r2SCAN gives La₂Sb [I4/mmm] a V/N of 33 Å3/atom. In the lab, La2Sb (I4/mmm) shows a volume of 32.32 Å³/atom (diffraction).
r2SCAN predicts that PbGeTe6 [P4/mmm] (+0.8% biaxial strain in the (110) plane) has a V/N of 32 Å3/atom.